DFT-PBEsol predicts that rutile manganous fluoride has a spin moment of Mn of 4.11 μB. Measurements on it find an ordered moment of 5 μB (rutile, for Mn).
HSEsol predicts that BaMn2As2 (barium manganese arsenide) (space group I4/mmm, No. 139) has a spin moment of Mn of 4.17 μB. In the lab, it shows an ordered moment of 3.9 μB (ThCr2Si2 type, for Mn).
optB88-vdW predicts that huebnerite manganese tungsten oxide has a spin moment of Mn of 3.92 μB. When it is measured, the ordered moment is 4.5 μB (wolframite, monoclinic P2/c, for Mn, 9 K, neutron diffraction).
vdW-DF2 gives hexagonal Mn5Si3 (space group P6_3/mcm, No. 193) a spin moment of Mn of 2.73 μB. In the lab, it shows an ordered moment of 2.3 μB (for Mn, the largest of the sites' moments).
BLYP gives MnSiO3 (manganese(II) metasilicate) (space group P2_1/c, No. 14) a spin moment of Mn of 3.79 μB.
revTPSS gives NiAs-type manganese monoarsenide a spin moment of Mn of 2.87 μB and a spin moment of As of 0.12 μB. When MnAs (P63/mmc) is measured, the ordered moment is 3.5 μB (NiAs type, powder, for Mn, 130 K, magnetic form factor extrapolated to zero scattering vector, neutron diffraction) and the ordered moment is 0.23 μB (NiAs type, for As, antiparallel to Mn moment, ferromagnetic state, neutron diffraction).
DFT-PBEsol gives helvite (Be3Mn4Si3O12S) a spin moment of Mn of 3.86 μB.
revPBE+D3 gives Mn7SiO12 (space group I4_1/acd, No. 142) (remark: D3 may have made this false) a spin moment of Mn of 3.94 μB.
optB86b-vdW predicts that FeB-type MnB (space group Pnma) has a spin moment of Mn of 1.80 μB.
DFT-PBEsol gives pyrite-type manganese ditelluride (space group Pa-3, No. 205) a spin moment of Mn of 2.24 μB. As measured, it has an ordered moment of 5 μB (pyrite, for Mn).
revPBE+D3 gives cubic perovskite rubidium trifluoromanganate a spin moment of Mn of 4.20 μB.
PBE+D3 gives hexagonal Mn3Ge a spin moment of Mn of 1.78 μB. In the lab, it shows an ordered moment of 2 μB (hexagonal, for Mn, neutron diffraction).